Simulation summary

1. Mo2SnP (Pmn2_1): PET-MAD-S 1.6 (machine-learned potential) (remark: without LO-TO splitting) highest optical phonon frequency at Γ 386 cm-1
2. ordered Mg0.2Zn0.8Se (I-4m2), on the lattice of MgZn4S5: GGA-PBEsol (remark: without LO-TO splitting) highest optical phonon frequency at Γ 401 cm-1
3. ScFe4Au (F-43m): HSE (remark: without LO-TO splitting) highest optical phonon frequency at Γ 350 cm-1
4. AgSn2 (Fm-3m), -1.6% biaxial strain in the (111) plane: r²SCAN (remark: without LO-TO splitting) highest optical phonon frequency at Γ 120 cm-1
5. ordered In0.5Al0.5As0.25Sb0.75 (Pmm2): DFT-LDA (remark: without LO-TO splitting) highest optical phonon frequency at Γ 332 cm-1
6. SrZnAs (C2/m): GGA-PBEsol (remark: without LO-TO splitting) highest optical phonon frequency at Γ 195 cm-1
7. BaCd2N2 (P-3m1): HSE (remark: without LO-TO splitting) highest optical phonon frequency at Γ 375 cm-1
8. Rb3TlCl4 (I4/mmm), +1.5% biaxial strain in the (100) plane: GGA-PBEsol (remark: without LO-TO splitting) highest optical phonon frequency at Γ 133 cm-1
9. CrB-type VB (Cmcm), -0.8% uniaxial strain along [010]: r²SCAN (remark: without LO-TO splitting) highest optical phonon frequency at Γ 791 cm-1
10. β-Cu2HgI4 (I-42m), +1.5% uniaxial strain along [001]: DFT-LDA (remark: without LO-TO splitting) highest optical phonon frequency at Γ 163 cm-1
11. Sc3In2Al2N7 (R-3m), -1% biaxial strain in the (0001) plane: GGA-PBEsol (remark: without LO-TO splitting) highest optical phonon frequency at Γ 703 cm-1
12. alpha-VIr (Cmmm): HSE (remark: without LO-TO splitting) highest optical phonon frequency at Γ 393 cm-1
13. Ti2Mn3Fe (R-3m): SevenNet-0 (machine-learned potential) (remark: without LO-TO splitting) highest optical phonon frequency at Γ 331 cm-1
14. CsLuRuH6 (F-43m): GGA-PBEsol (remark: without LO-TO splitting) highest optical phonon frequency at Γ 1734 cm-1
15. Sb3Al2N5 (I-4m2), on the lattice of In3Al2N5: HSE (remark: without LO-TO splitting) highest optical phonon frequency at Γ 751 cm-1
16. YScAl4 (F-43m): GGA-PBEsol (remark: without LO-TO splitting) highest optical phonon frequency at Γ 432 cm-1
17. β-Ga2O3 (C2/m): GGA-PBEsol (remark: without LO-TO splitting) highest optical phonon frequency at Γ 733 cm-1 [lab value: highest zone-centre phonon 767.3 cm⁻¹ (beta, monoclinic, 293 K, polarized micro-Raman)]
18. GeZr2O6 (Cm): r2SCAN+D3(BJ) (remark: without LO-TO splitting) highest optical phonon frequency at Γ 798 cm-1
19. Cr4Ru (I4/m), +1% biaxial strain in the (001) plane: r²SCAN (remark: without LO-TO splitting) highest optical phonon frequency at Γ 302 cm-1
20. CdGeAsSb (Cc), +1% biaxial strain in the (100) plane: r²SCAN (remark: without LO-TO splitting) highest optical phonon frequency at Γ 244 cm-1
21. CaCu2SiAs (I4mm): GGA-PBEsol (remark: without LO-TO splitting) highest optical phonon frequency at Γ 373 cm-1
22. Zr2S4Br3Cl (P1): r2SCAN+D3(BJ) (remark: without LO-TO splitting) highest optical phonon frequency at Γ 559 cm-1
23. half-Heusler LaPtBi: r²SCAN (remark: without LO-TO splitting) highest optical phonon frequency at Γ 132 cm-1
24. In3BN4 (P-43m): r²SCAN (remark: without LO-TO splitting) highest optical phonon frequency at Γ 689 cm-1
25. Re5Ga (Cmmm): MACE-MPA-0 (machine-learned potential) (remark: without LO-TO splitting) highest optical phonon frequency at Γ 175 cm-1
26. Zn2PtAg (P4/mmm): PET-MAD-S 1.6 (machine-learned potential) (remark: without LO-TO splitting) highest optical phonon frequency at Γ 193 cm-1
27. SiSn (Cm): r²SCAN (remark: without LO-TO splitting) highest optical phonon frequency at Γ 458 cm-1
28. ordered ZrPtSe3.5Te0.5 (P3m1), +1% uniaxial strain along [1-100]: rVV10 (remark: without LO-TO splitting) highest optical phonon frequency at Γ 239 cm-1
29. ZrSn2S5Se (P3m1): DFT-LDA (remark: without LO-TO splitting) highest optical phonon frequency at Γ 351 cm-1
30. K4InI3Br2 (C2/m), +3% uniaxial strain along [010]: r2SCAN+D4 (remark: without LO-TO splitting) highest optical phonon frequency at Γ 129 cm-1
31. ordered W0.5Mo1.5Ta0.5Nb0.5 (Cmm2): GGA-PBEsol (remark: without LO-TO splitting) highest optical phonon frequency at Γ 247 cm-1
32. Y3TaO7 (C2221): GGA-PBEsol (remark: without LO-TO splitting) highest optical phonon frequency at Γ 880 cm-1